## RbLiBr2 (R-3m)
PET-OMat-S (machine-learned potential) results
volume per atom: 30.8 Å^3/atom
experiment: RbLiBr2 (Cmcm): volume = 31.56 Å³/atom (diffraction)

## alpha-As2Te3 (C2/m), -2% biaxial strain in the (001) plane
r2SCAN+D3(BJ) results
volume per atom: 28.4 Å^3/atom
experiment: unstrained As2Te3 (C2/m): volume = 28.35 Å³/atom (300 K, diffraction)